Calculated properties

1. CdI$_2$, freestanding sheet: WC calculated smallest direct gap 2.591 eV
2. BaSrBi [Imm2], -2.4% biaxial strain in the (100) plane: DFT-PBE longest distance from Bi to its first shell of neighbours 3.791 Å, strain normal to the (100) plane 1.331 %
3. InS [Pnnm], +2.4% biaxial strain in the (100) plane: DFT-PBE (remark: without LO-TO splitting) highest zone-center phonon frequency 308 cm-1; vs experiment: unstrained InS (Pnnm): highest zone-centre phonon 317.6 cm⁻¹ (single crystal, 300 K, Raman scattering)
4. Fe$_7$Co [P2/m], +1.6% biaxial strain in the (100) plane: DFT-PBE net magnetic moment 2.3 μB/atom